crystal & space group & system & functional & remark & result & measured \\
\hline
orthorhombic VMnB₄ (vanadium manganese boride) & Pmmm & -1.2% biaxial strain in the (100) plane & MACE-MPA-0 (machine-learned potential) & - & average volume per atom 7 Å3/atom & - \\
CoAg2Al & P3m1 & at 10 GPa & SevenNet-l3i5 (machine-learned potential) & - & average volume per atom 15 Å3/atom & - \\
orthorhombic V₂GeO₄F₂ & Pnma & - & r²SCAN & - & maximum site-projected spin moment 1.523 μB & - \\
Ti4MoN5 & R-3m & - & r²SCAN & - & electronic density of states near the Fermi level (within about 0.2 eV) 0.409 states/eV per atom & - \\
cubic KSc₃VP₄ (potassium scandium vanadium phosphide) & P4̄3m & -2.4% biaxial strain in the (001) plane & PET-OMat-S (machine-learned potential) & - & ΔE vs. the undeformed cell 6.055 meV atom⁻¹; mean biaxial stress (tension positive) -1.519 GPa & - \\
pyrophanite (MnTiO3) & R-3 & - & MS2 & - & calculated minimum vertical band gap 1.843 eV & - \\
orthorhombic Mg₃CoF₈ (magnesium cobalt fluoride) & Cmmm & +2% biaxial strain in the (100) plane & PBE+U & - & maximum site-projected spin moment 2.756 μB & - \\
monoclinic Y₂ScGaN₄ (yttrium scandium gallium nitride) & P2/m & - & r²SCAN & - & calculated minimum vertical band gap 0.948 eV & - \\
tetragonal intermetallic PtNi₂RuAl₂ & P4mm & - & WC & doubtful: it includes the strain energy of another functional's geometry & heat of formation -0.4 eV/atom & - \\
TaTiN2 & P4/mmm & - & DFT-LDA & - & mass density 10.97 g/cm^3; average nearest-neighbor distance 2.130 Å; lattice parameter along the a axis 3.021 Å; cell parameter along the c axis 4.259 Å; mean distance between the titanium site and the 6 closest atoms 2.134 Å & - \\
rhombohedral ordered In₁.₅Al₀.₅O₃ & R3 & +1% biaxial strain in the (10-10) plane & SevenNet-0 (machine-learned potential) & - & ΔE vs. the undeformed cell 1.761 meV atom⁻¹; mean biaxial stress (tension positive) 2.336 GPa & - \\
L12 Co₃Ta & Pm3̄m & - & GGA-PBEsol & doubtful & electronic density of states near the Fermi level (within about 0.2 eV) 0.913 states/eV per atom & - \\
rhombohedral Li₂OsFeN₆ (lithium osmium iron nitride) & R3̄ & at 4 GPa & GGA-PBE & - & magnetic moment per atom 0.0 μB per atom & - \\
cubic scandium & Im3̄m & - & GGA-PBEsol & - & mass density 3.127 g/cm^3; average nearest-neighbor distance 3.142 Å; lattice parameter along the a axis 3.628 Å; mean distance between the scandium site and the 8 closest atoms 3.142 Å & a = 3.752 Å (β, bcc, 1623 K); Sc (hcp, P63/mmc): density 3 g/cm³ \\
monoclinic ordered WSe₀.₂₅Te₁.₇₅ & Pm & - & r2SCAN+rVV10 & - & electronic density of states near the Fermi level (within about 0.4 eV) 0.242 states/eV per atom & - \\
tetragonal HfVO₄ (hafnium vanadium oxide) & P4̄m2 & - & GGA-PBE & - & mass density 7.800 g/cm^3; average nearest-neighbor distance 1.981 Å; lattice parameter along the a axis 3.476 Å; cell parameter along the c axis 5.169 Å; mean distance between the vanadium site and the 4 closest atoms 1.952 Å & - \\
hexagonal ordered PtS₀.₅Se₀.₅ & P6̄m2 & on the lattice of Ni2SSe & GGA-PBE & - & frequency of the lowest Γ-point optical mode (negative values denote imaginary frequencies) 82.76 1/cm & - \\
rhombohedral In₂NAs & R3m & -3% biaxial strain in the (11-20) plane & GGA-PBE & - & calculated electronic band gap 0.0 eV & - \\
vacancy-ordered double perovskite Cs2SnCl6 & Fm-3m & - & GGA-PBE & - & frequency of the lowest Γ-point optical mode (negative values denote imaginary frequencies) 40.95 1/cm; orientationally averaged electronic relative permittivity ε_r,∞ 2.703; direction-averaged n(0) 1.644; birefringence n_∥ − n_⊥ relative to the optic axis 0.000 & refractive index 1.647 (at 589 nm) \\
Ta2O5 & Cmmm & - & optB88-vdW & - & relative energy vs. the Pmm2 polymorph -13.72 meV atom⁻¹ & - \\
PbZrO3 & P4mm & +3.6% biaxial strain in the (100) plane & SevenNet-0+D3(BJ) (machine-learned potential) & - & average volume per atom 16 Å3/atom & unstrained PbZrO3 (Pbam): volume 14.25 Å³/atom (300 K, diffraction) \\
SnZr3O8 & Amm2 & - & mBJ & - & calculated minimum vertical band gap 4.645 eV & - \\
monoclinic ordered PtGe₀.₃₇₅Si₀.₆₂₅ & Pm & +1% biaxial strain in the (001) plane & PET-MAD-S 1.6 (machine-learned potential) & - & ΔE vs. the undeformed cell 2.172 meV atom⁻¹; mean biaxial stress (tension positive) 2.098 GPa & - \\
trigonal Mo₂Ti₄BN & P3̄m1 & - & GGA-PBE & - & mass density 6.216 g/cm^3; average nearest-neighbor distance 2.323 Å; lattice parameter along the a axis 2.957 Å; cell parameter along the c axis 14.40 Å; mean distance between the titanium site and the 3 closest atoms 2.140 Å & - \\